First-principles data

Q: What does DFT (PBEsol) give for InAuPdSn [#156]?
A: The formation energy is -0.38 eV per atom.

Q: What does DFT (PBEsol) give for a 2D sheet of 3R-NbSe2 (2L) (remark: doubtful: the result may have an error that comes from the set-up or the analysis)?
A: The work function is 5.61 eV.
As measured, NbSe2 (P63/mmc) has a work function of 5.9 eV.

Q: What does DFT (PBEsol) give for Ti3CrN4 [#221]?
A: The density of states within about 0.4 eV of the Fermi level is 0.406 states/eV per atom, the spin polarisation near the Fermi level is 2.29 % and the largest spin moment on one atom is 1.953 μB.

Task: estimate the DFT (PBEsol) result for neutral V_Te (4-fold site) in sylvanite (AuAgTe4) (periodic cell with 24 atoms).
Answer: calculated gap between filled and empty levels 0.000 eV

Task: estimate the PET-OMat-S (machine-learned potential) result for Fe3NiP2 [#31].
Answer: volume 11.0 Å³ per atom

Q: What does DFT (PBE) give for Al2PSb [Cm]?
A: The density is 3.419 g/cm³, the mean distance to the nearest neighbour is 2.464 Å, the lattice constant a is 13.69 Å, the lattice constant b is 4.143 Å, the lattice constant c is 7.189 Å and the β of the conventional cell is 100.1 °.

Task: estimate the DFT (PBEsol) result for the (100) surface of Nb2CN [Imm2] (9.0 Å film).
Answer: density of states within about 0.2 eV of the Fermi level 0.592 states/eV per atom

Task: estimate the r2SCAN+D3(BJ) result for I_Te in ordered HfSSe0.5Te0.5 [#156] (sublattice concentration 1/4).
Answer: density of states within about 0.4 eV of the Fermi level 0.292 states/eV per atom

Task: estimate the PBE+D3 result for the (111) vacancy-ordered double perovskite Cs2SnCl6 surface (6.0 Å slab).
Answer: ionization potential 6.64 eV

Task: estimate the PBE0@PBE result for 2H-WS2.
Answer: calculated smallest direct gap 2.958 eV
Experimentally, WS2 (P63/mmc) has a smallest direct gap of 1.98 eV (300 K, A exciton transition energy, exciton binding not added).

Task: estimate the PBE+D3 result for a 2D sheet of Sb2SSeTe [#11] (2L).
Answer: hole mass (harmonic mean over directions) 0.877 m_e

Task: estimate the HSE06 hybrid DFT result for the (10-10) hexagonal-diamond Ge surface (H-passivated thin film, t = 6.9 Å).
Answer: ionization potential 4.85 eV